First-principles data

Q: What does PBEsol give for Al2Cu (space group Immm)?
A: The cell volume per atom is 14 Å³ per atom.
In the lab, Al2Cu (I4/mcm) shows a volume of 14.96 Å³/atom (diffraction).

Q: What does PBEsol give for SnSi<sub>5</sub>C<sub>6</sub> (space group C2) (biaxial ε<sub>∥</sub> = +1.6%, (100) plane)?
A: The reciprocal of the direction-averaged inverse hole effective mass is 0.484 m₀, the energy difference ΔE with respect to the unstrained lattice is 8.656 meV atom⁻¹ and the average in-plane stress (σ<sub>xx</sub> + σ<sub>yy</sub>)/2 (tensile > 0) is 7.674 GPa.

Task: estimate the LDA result for MgZn<sub>4</sub>O<sub>5</sub> (space group I-4m2) (biaxial ε<sub>∥</sub> = -4.5%, (100) plane).
Answer: calculated min. direct gap 0.871 eV
When Zn0.8Mg0.2O (alloy, Fm-3m) is measured, the smallest direct gap is 4.73 eV (film, abstract says band gap).

Q: What does LDA give for Pb<sub>2</sub>ZrSnO<sub>6</sub> (space group R3m)?
A: The reciprocal of the direction-averaged inverse hole effective mass is 0.813 m₀ and the energy relative to the Pmm2 phase is -22.65 meV atom⁻¹.

Task: estimate the PET-OMAD-S (machine-learned potential) result for Mg2GeSiN4 (space group P21) (-0.5% biaxial strain in the (010) plane).
Answer: energy difference ΔE with respect to the unstrained lattice 0.574 meV atom⁻¹ and average in-plane stress (σ<sub>xx</sub> + σ<sub>yy</sub>)/2 (tensile > 0) -1.722 GPa

Task: estimate the PBE+SOC result for simple cubic Bi (under 3 GPa).
Answer: cell volume per atom 34 Å³ per atom
As measured, Bi (R-3m) at ambient pressure has a volume of 35.39 Å³/atom (diffraction).

Q: What does PBE give for BaGd (space group Pm-3m)?
A: The net spin moment is 3.8 μ_B/atom.

Task: estimate the SCAN result for VNbSiN (space group R3m) (under 1.5 GPa).
Answer: calculated band gap E<sub>g</sub> 0.0 eV